DFT results

ZnKP (P63/mmc) was studied in r2SCAN, where its volume equals 24.1 Å³/atom. When it is measured, the volume is 24.48 Å³/atom (diffraction).
ZnC2O4·2H2O (C2/c) was studied in r2SCAN+rVV10, where its density equals 2.72 g/cm³, its energy above competing phases equals 36 meV/atom and its cohesive energy equals 4.59 eV/atom.
Within r2SCAN, VCeGe3 (P63/mmc) is found to have a largest atomic moment of 0.82 μB and a size of the spin polarisation at Fermi level of 0.0 %. Experimentally, it has an ordered moment of 0.49 μB (single crystal, for Ce, 2.7 K, single-crystal neutron diffraction).
NaCsCl2 (R-3m) was studied in r2SCAN+rVV10, where its density equals 3.13 g/cm³, its energy above competing phases equals 74 meV/atom and its cohesive energy equals 3.30 eV/atom.
TiFe3Co4 (Im-3m) was studied in r2SCAN, where its largest atomic moment equals 3.08 μB, its magnetisation equals 1.81 T and its size of the spin polarisation at Fermi level equals 63 %.
Within Slack's formula on r2SCAN's elastic constants, fluorite neptunium(IV) oxide is found to have a lattice thermal conductivity at 300 K by Slack's formula of 8.8 W/(m K). As measured, it has a thermal conductivity of 6.2 W/(m K) (298 K).
Within r2SCAN, Cu2UO2(PO4)2 (C2/m) is found to have a density of 4.97 g/cm³, an energy above competing phases of -41 meV/atom and a cohesive energy of 5.46 eV/atom.
BaPdCl4 (P42/mmc) was studied in r2SCAN+rVV10, where its formation energy equals -1.81 eV/atom.